Simulation summary

When Ba₂YNbO₆ [P4/mmm, no. 123] is calculated with SevenNet-l3i5 (machine-learned potential) (remark: without LO-TO splitting), the highest-frequency Γ mode without LO–TO splitting is 753 1/cm. Experiment gives Ba2YNbO6 (Fm-3m) a highest zone-centre phonon of 806 cm⁻¹ (powder, Raman).

When MgSc2NbO6 [R32] is calculated with SevenNet-l3i5 (machine-learned potential) (remark: without LO-TO splitting), the highest-frequency Γ mode without LO–TO splitting is 664 1/cm.

When GaLuO₃ [Imm2, no. 44] is calculated with MACE-MPA-0 (machine-learned potential) (remark: without LO-TO splitting), the highest-frequency Γ mode without LO–TO splitting is 723 1/cm.

We ran MACE-MPA-0 (machine-learned potential) on VMoN₂ [Pmm2, no. 25] (remark: without LO-TO splitting) and found that its highest-frequency Γ mode without LO–TO splitting is 500 1/cm.

We ran PET-MAD-S 1.6 (machine-learned potential) on NaAg₃I₄ [P4̄3m, no. 215] (remark: without LO-TO splitting) and found that its highest-frequency Γ mode without LO–TO splitting is 160 1/cm.

When B2NP [P-6m2] is calculated with LDA (remark: without LO-TO splitting), the highest-frequency Γ mode without LO–TO splitting is 1359 1/cm.

When wurtzite CdSe [P6₃mc, no. 186] is calculated with PBE+D3 (remark: without LO-TO splitting), the highest-frequency Γ mode without LO–TO splitting is 191 1/cm.

We ran r²SCAN on B3 ZnO ((111) plane strained biaxially by +2%) (remark: doubtful; without LO-TO splitting) and found that its highest-frequency Γ mode without LO–TO splitting is 378 1/cm. Measurements on ZnO (P63mc) find a highest zone-centre phonon of 552 cm⁻¹ (the silent B1 mode, at 10 K, by inelastic neutron scattering, on a single crystal).

When AsGaN2 [P3m1] (on the lattice of InGaN2) is calculated with GGA-PBEsol (remark: without LO-TO splitting), the highest-frequency Γ mode without LO–TO splitting is 518 1/cm.

When Ga₂AlP₂As [P3m1, no. 156] is calculated with GFN1-xTB (tight binding) (remark: without LO-TO splitting), the highest-frequency Γ mode without LO–TO splitting is 366 1/cm.

When PbSrHf₂O₆ [Pmm2, no. 25] is calculated with MACE-MPA-0 (machine-learned potential) (remark: without LO-TO splitting), the highest-frequency Γ mode without LO–TO splitting is 752 1/cm.

When YN [Fm3̄m, no. 225] (fixed InN cell) is calculated with PET-OMat-S (machine-learned potential) (remark: without LO-TO splitting), the highest-frequency Γ mode without LO–TO splitting is 258 1/cm.

When Sc₂GaAlN₄ [P3m1, no. 156] is calculated with MACE-MPA-0 (machine-learned potential) (remark: without LO-TO splitting), the highest-frequency Γ mode without LO–TO splitting is 701 1/cm.

We ran MACE-MPA-0+D3(BJ) (machine-learned potential) on Mg2STe [P3m1] (-1% biaxial strain in the (11-20) plane) (remark: without LO-TO splitting) and found that its highest-frequency Γ mode without LO–TO splitting is 342 1/cm.

We ran PET-OMat-S (machine-learned potential) on Cu3NiSb3As5 [Pm] (remark: without LO-TO splitting) and found that its highest-frequency Γ mode without LO–TO splitting is 245 1/cm.

We ran r²SCAN on tetragonal SrC₂ [I4/mmm, no. 139] (remark: without LO-TO splitting) and found that its highest-frequency Γ mode without LO–TO splitting is 1904 1/cm. When SrC2 (I4/mmm) is measured, the highest zone-centre phonon is 1847 cm⁻¹ (powder, Raman).